DFT-PBE run on Mg1 Pb2 Te8 Zn5 (P3m1) finished: mean atomic volume = 33.8 A^3/atom
PET-MAD-S 1.6+D3(BJ) (machine-learned potential) run on Cd1 Mg1 S1 Se1 (P3m1) finished: mean atomic volume = 25.3 A^3/atom
DFT-PBE run on Nb1 Rb3 Se4 (I-42m), at 1.5 GPa finished: mean atomic volume = 42.7 A^3/atom
PET-OMat-S+D3(BJ) (machine-learned potential) run on I3 Sb1 (P-31m) finished: mean atomic volume = 40.7 A^3/atom; vs lab value: I3 Sb1 (R-3): volume = 42.20 Å³/atom (diffraction)
PBE+U run on LiCaFeF6 (P-31c) finished: mean atomic volume = 12.8 A^3/atom
GFN1-xTB (tight binding) run on beta-Si3N4, uniaxial [1-100] strain of -3% finished: mean atomic volume = 11.2 A^3/atom; vs lab value: unstrained Si3N4 (P63/m): volume = 10.42 Å³/atom (diffraction)
PET-OMat-S (machine-learned potential) run on Ga2 In3 P5 (R3m), uniaxial [11-20] strain of +1.5% finished: mean atomic volume = 24.4 A^3/atom
PET-OMat-S (machine-learned potential) run on Al2BN3 (P3m1), at 8 GPa finished: mean atomic volume = 8.8 A^3/atom
SCAN run on B2 RuTi finished: mean atomic volume = 14.3 A^3/atom; vs lab value: volume = 14.42 Å³/atom (diffraction)
SevenNet-l3i5 (machine-learned potential) run on Cl1 Ta2 (C2/m) finished: mean atomic volume = 18.5 A^3/atom
DFT (LDA) run on Ca3 P2 (P-3m1), uniaxial [11-20] strain of +1% finished: mean atomic volume = 24.1 A^3/atom
PET-OMAD-S (machine-learned potential) run on Ga2 P1 Sb1 (P3m1) finished: mean atomic volume = 24.1 A^3/atom
rev-vdW-DF2 run on Se1 Te3 W1 Zr1 (P3m1), uniaxial [1-100] strain of -0.75% finished: mean atomic volume = 26.4 A^3/atom
MEAM (force field) run on ZrGa2-type TiAl2, uniaxial [001] strain of +0.75% finished: mean atomic volume = 16.5 A^3/atom; vs lab value: unstrained TiAl2 (Cmmm): volume = 16.09 Å³/atom (diffraction)
MACE-MPA-0 (machine-learned potential) run on CoNiAl2 (P4/mmm), at 4 GPa finished: mean atomic volume = 11.6 A^3/atom
rev-vdW-DF2 run on Pd1 S1 Se1 (Pca21), under biaxial strain of +0.8% in the (001) plane finished: mean atomic volume = 19.9 A^3/atom